Compound & Space group & Functional & Remark & E$_f$ [eV/atom] & experimental value \\
\hline
CuAl & P6$_3$/mmc, hexagonal & rVV10 & - & -0.04 & CuAl (C2/m): formation enthalpy -9.5 kcal/mol (298 K) \\
Fe2Ni3Ag3 & P4mm & SevenNet-l3i5 (machine-learned potential) & - & 0.17 & - \\
PbB$_2$SnO$_6$ & R$\bar{3}$, rhombohedral & PBE & - & -1.98 & - \\
V$_3$Na$_2$Cl$_8$ & R$\bar{3}$m, rhombohedral & SevenNet-0 (machine-learned potential) & not the ground state & -1.44 & - \\
Sc3SbSeTe5 & Cm & PET-OMAD-S (machine-learned potential) & - & -0.96 & - \\
ScInO$_3$ & R32, rhombohedral & LDA & - & -2.95 & - \\
chalcopyrite zinc germanium arsenide & - & SevenNet-0 (machine-learned potential) & - & -0.17 & formation enthalpy -73.2 kJ/mol \\
YKO$_2$ & R$\bar{3}$m, rhombohedral & PBE & - & -2.79 & - \\
NiPtGeSi & Pm, monoclinic & PET-OMat-S (machine-learned potential) & - & -0.47 & - \\
Al$_2$Ga$_3$InP$_6$ & P$\bar{4}$m2, tetragonal & LDA & doubtful: it includes the strain energy of another functional's geometry & -0.42 & - \\
Al$_6$AgCo$_3$Pt$_2$ & P$\bar{3}$m1, trigonal & SCAN & doubtful: it includes the strain energy of another functional's geometry & -0.81 & - \\
AlB3As4 & Imm2 & r2SCAN & doubtful: it includes the strain energy of another functional's geometry & 0.40 & - \\
CoPtNi & P3m1 & MACE-MPA-0 (machine-learned potential) & - & 0.00 & - \\
SnTe (tin telluride) & R$\bar{3}$m, rhombohedral & MACE-MPA-0 (machine-learned potential) & doubtful: it includes the strain energy of another functional's geometry & -0.26 & SnTe (Fm-3m): formation enthalpy -60.67 kJ/mol (298 K, mass spectrometry of the vapour) \\
ordered Sn$_{0.5}$Ge$_{0.5}$Se$_{0.25}$Te$_{0.75}$ & Pm, monoclinic & r2SCAN+rVV10 & - & -0.18 & - \\
TiCo2Be & Fm-3m & LDA & - & -0.52 & - \\